Calculated properties

| crystal | space group | case | functional | remark | result | measured |
|---|---|---|---|---|---|---|
| Ba2Rh2Si3Ge3 | C2 | - | r2SCAN | - | mean Ge–neighbor distance (4 nearest neighbors) 2.653 angstrom; mean Si–neighbor distance (4 nearest neighbors) 2.554 angstrom | - |
| CoMn3Ni4 | P4/mmm | +0.8% uniaxial strain along [110] | PBEsol | not the ground state | net magnetic moment μ 0.97 μB per atom | - |
| YInSc2Al2N6 | Cm | +4.5% shear, axes [001] and [010] | HSE06 | - | calculated smallest valence-to-conduction band gap at the same k-point 2.607 eV | - |
| Ag2Zn3Al | R-3m | - | HSE06 | - | average volume per atom 16.0 Å³ per atom | - |
| RbPtO6Cl | P312 | [0001] axis strained by +1%, remaining dimensions unchanged | r2SCAN | - | static dielectric constant κ 8.5 | - |
| Ar (argon) | Pm-3n | - | HSE06+D3 | doubtful: the pseudopotential, basis or grid may have caused an error | lowest optical phonon frequency at Γ (imaginary shown as negative) 29.90 cm^-1 | - |
| AgAuSn | I4mm | - | optB88-vdW | - | calculated bandgap energy 0.00 eV | - |
| Sc3Pd2Pt | P4/mmm | - | r²SCAN+rVV10 | - | formation energy -1.06 eV/atom | - |
| Cs2LiGaCl6 | P-3m1 | - | r2SCAN | - | electron effective mass m* 0.84 m0 | - |
| CsBeAs | P-6m2 | - | HSE06 | - | calculated bandgap energy 1.41 eV | - |
| ordered In0.5Al0.5N | P3m1 | (11-20) in-plane biaxial strain of +1%, no out-of-plane cell relaxation | PET-MAD-S 1.6 (machine-learned potential) | - | ΔE vs. the undeformed cell 3.318 meV atom⁻¹; mean biaxial stress (tension positive) 4.009 GPa | - |
| Ca3CdO4 | Pmmm | - | MACE-MPA-0 (machine-learned potential) | - | lowest optical phonon frequency at Γ (imaginary shown as negative) 103.7 cm^-1 | - |
| MoSiSb | P4/nmm | - | HSE06 | doubtful: it includes the strain energy of another functional's geometry | formation energy -0.15 eV/atom | - |
| monoclinic VBiO4 | - | - | r2SCAN | - | lowest optical phonon frequency at Γ (imaginary shown as negative) 55.46 cm^-1 | - |
| WCo3Al2 | P4/mmm | (001) biaxial strain, ε = -1.5% | PBEsol | - | lowest optical phonon frequency at Γ (imaginary shown as negative) 126.3 cm^-1 | - |
| Al3VO4Cl4 | Fmm2 | - | MACE-MPA-0+D3(BJ) (machine-learned potential) | - | lowest optical phonon frequency at Γ (imaginary shown as negative) 92.27 cm^-1 | - |
| Ge2TeSe4S2 | C2 | - | r²SCAN+rVV10 | - | density of electronic states g(E) within roughly 0.2 eV on either side of the Fermi level 0.079 states/eV per atom | - |
| SnC (tin carbide) | P42/mnm | - | rev-vdW-DF2 | - | average volume per atom 17.2 Å³ per atom | - |
| Sn2S3Te | P-3m1 | +1% biaxial strain in the (0001) plane, other dimensions held | r²SCAN+D3(BJ) | without LO-TO splitting | ω_max(Γ) 307 cm^-1 | - |
| SrCaAg2Cu2Si4 | C222 | - | r2SCAN | without LO-TO splitting | ω_max(Γ) 409 cm^-1 | - |
| RhSn | P213 | - | MS-B86bl | - | density of electronic states g(E) within roughly 0.2 eV on either side of the Fermi level 0.277 states/eV per atom | - |
| TiRu2RhAl2 | P4mm | - | PBEsol | - | formation energy -0.83 eV/atom | - |
| Na2HgSiS4 | I-42m | - | HSE06 | - | electron effective mass m* 0.26 m0 | - |
| CaPtBN | P4/nmm | - | HSE06 | - | density of electronic states g(E) within roughly 0.2 eV on either side of the Fermi level 0.101 states/eV per atom | - |
| Pb6HgS6Se | R3m | - | HSE06 | - | calculated smallest valence-to-conduction band gap at the same k-point 1.637 eV | - |
| Cu3Sn | P63/mmc | - | LDA+SOC | doubtful | density of electronic states g(E) within roughly 0.2 eV on either side of the Fermi level 0.286 states/eV per atom | - |
| Sc2S3 | Fddd | - | HSE06 | - | calculated bandgap energy 1.85 eV | band gap = 2.53 eV (powder, diffuse reflection spectroscopy) |
| TiGaB | P-6m2 | (0001) biaxial strain, ε = +1% | optB88-vdW | - | lowest optical phonon frequency at Γ (imaginary shown as negative) 73.52 cm^-1 | - |
| AuCuGa2Se4 | I-4 | at the lattice parameters of AuCuIn2Se4 | HSE06 | - | calculated bandgap energy 0.53 eV | - |
| TaNbRh4Al6 | I4/mmm | - | r²SCAN+rVV10+SOC | - | average volume per atom 14.2 Å³ per atom | - |
| BaZnO2 (barium zincate) | Cmcm | (010) biaxial strain, ε = +1% | PBEsol | - | average volume per atom 15.3 Å³ per atom | unstrained BaZnO2 (P3121): volume = 17.00 Å³/atom (diffraction) |
| Cd2Sn3O8 | C2/m | at 1.5 GPa | PBEsol | - | calculated bandgap energy 1.24 eV | - |